Calculated properties

Compound	Space group	System	Theory	Remark	Result	observed
Sn$_{4}$SiS$_{4}$Se$_{6}$	No. 156	-	PET-OMat-S+D3(BJ) (machine-learned potential)	-	energy of formation -0.40 eV per atom	-
Ta$_{4}$CrMo	No. 38	-	DFT (PBEsol)	-	volume 16.2 Å³ per atom	-
fcc cobalt	-	spins parallel	optB88-vdW+SOC	-	net moment 1.59 μB per atom	Co (fcc, Fm-3m): saturation moment per atom = 1.7 μB (approximate value)
Ga$_{4}$As$_{3}$Bi	No. 38	Pm order	r2SCAN meta-GGA	-	lattice constant a 4.122 Å; lattice constant b 8.263 Å; lattice constant c 11.70 Å; density 5.936 g/cm³; mean distance to the nearest neighbour 2.491 Å	-
Ru$_{2}$Co$_{3}$Pd$_{2}$	No. 12	-	DFT (PBEsol)	-	density of states within about 0.2 eV of the Fermi level 1.326 states/eV per atom; spin polarisation near the Fermi level -18.01 %; largest spin moment on one atom 1.704 μB	-
Cr$_{5}$W$_{2}$	No. 139	-	DFT (PBEsol)	-	density of states within about 0.2 eV of the Fermi level 0.703 states/eV per atom	-
HfZr$_{3}$Ti$_{3}$Ga	No. 156	-	r2SCAN meta-GGA	-	density of states within about 0.4 eV of the Fermi level 0.958 states/eV per atom	-
Na2CdSnSe4	I-4	on the lattice of Na2MnSnSe4	HSE06 hybrid DFT	-	calculated band gap 2.27 eV	-
ordered Ta$_{0.5}$Nb$_{0.5}$S$_{2}$	No. 160	-	r2SCAN meta-GGA	doubtful: it includes the strain energy of another functional's geometry	energy of formation -1.20 eV per atom	-
Mg$_{6}$CuGa	No. 38	+0.75% shear strain between [100] and [010]	DFT (PBEsol)	doubtful: the k-mesh, or the interpolation on it, may be too coarse	density of states within about 0.2 eV of the Fermi level 0.292 states/eV per atom	-
alpha-O	C2/m	-1% uniaxial strain along [010]	PBEsol+SOC	-	largest spin moment on one atom 0.806 μB; largest orbital moment on one atom, in size 0.001 μB	-
SnPdTe$_{3}$Se	No. 156	+0.75% biaxial strain in the (0001) plane	MACE-MPA-0 (machine-learned potential)	-	volume 26.8 Å³ per atom	-
MoCrSb$_{4}$	No. 8	+1.2% biaxial strain in the (001) plane	r2SCAN meta-GGA	-	net moment 0.00 μB per atom	-
carbon (C)	No. 139	-	DFT-LDA	-	density of states within about 0.2 eV of the Fermi level 0.367 states/eV per atom; mean Fermi velocity 8.268 10⁵ m/s	-
krypton (Kr)	No. 166	-	MACE-MPA-0+D3(BJ) (machine-learned potential)	-	energy relative to the hcp structure -0.32 meV/atom	-
Mn5In2Al	I4/mmm	-	MACE-MPA-0 (machine-learned potential)	doubtful: it relaxed to a cell whose proportions differ from the given one's by over 8%	elastic constant C44 89.36 GPa; Poisson's ratio (Hill average) 0.288; longitudinal speed of sound in a polycrystal 4.829 km/s; transverse speed of sound in a polycrystal 2.634 km/s; elastic Debye temperature 354.7 K	-
monoclinic TaCuTe₂	P2₁/m	-	HSE06 hybrid DFT	-	calculated band gap 0.00 eV	-
ZrSn$_{2}$S$_{6}$	No. 164	on the lattice of ZrSn2Se6	N12-SX	-	calculated band gap 2.07 eV	-
calcium tetraborate (CaB$_{4}$O$_{7}$)	No. 63	+3.6% biaxial strain in the (001) plane, other dimensions held	DFT (PBEsol)	-	mean electron mass 0.62 electron masses	-
CsCd$_{4}$Bi$_{3}$	No. 123	+2.4% uniaxial strain along [110], other dimensions held	r2SCAN meta-GGA	-	calculated band gap 0.00 eV	-
tungsten ditelluride (WTe$_{2}$)	No. 187	-1% biaxial strain in the (0001) plane	HSE06 hybrid DFT	-	calculated band gap 1.36 eV	WTe2 (Pmn21): band gap = 0.07 eV (nanostructure, 1 layer, micro-focus laser ARPES at 30-40 K)
CsTlTcFCl5	P42mc	-	SCAN+rVV10	doubtful: it includes the strain energy of another functional's geometry	energy of formation -1.46 eV per atom	-
La12PdAuIn4	P-62m	-2.25% biaxial strain in the (0001) plane	r2SCAN meta-GGA	doubtful	energy relative to the unstrained cell 4.963 meV/atom	-
Lu$_{2}$Nb$_{2}$O$_{7}$	No. 227	-	TASK	-	density of states within about 0.4 eV of the Fermi level 0.294 states/eV per atom	-
Cd$_{4}$Hg$_{4}$Se$_{7}$Te	No. 25	-	Stillinger-Weber (force field)	-	volume 28.6 Å³ per atom	-
NiPd$_{2}$Fe	No. 123	-1% biaxial strain in the (001) plane	HSE03	-	density of states within about 0.2 eV of the Fermi level 0.488 states/eV per atom; spin polarisation near the Fermi level -54.18 %; largest spin moment on one atom 3.689 μB	-
Ca$_{2}$MgHgAs$_{4}$	No. 119	-	MACE-MPA-0 (machine-learned potential)	-	energy of formation -0.61 eV per atom	-
PbNb$_{6}$O$_{16}$	No. 38	-	DFT (PBEsol)	-	lowest optical phonon at the zone centre (negative if imaginary) -178.5 cm⁻¹; mean electronic relative permittivity 6.827; long-wavelength refractive index (mean over directions) 2.613	-
TiSiO4	Cmmm	-	r2SCAN meta-GGA	without LO-TO splitting	top optical phonon 874 cm⁻¹	-
N-niobium pentoxide	-	-3.6% biaxial strain in the (001) plane	HSE06 hybrid DFT	-	calculated band gap 3.45 eV	unstrained Nb2O5 (phase not stated): band gap = 3.4 eV (approximate)
ZnSiS	No. 156	-	r2SCAN+rVV10	-	density of states within about 0.2 eV of the Fermi level 0.285 states/eV per atom; mean Fermi velocity 9.028 10⁵ m/s	-
Mn4Hg2SeTe5	Cm	-	MACE-MPA-0 (machine-learned potential)	-	volume 33.2 Å³ per atom	-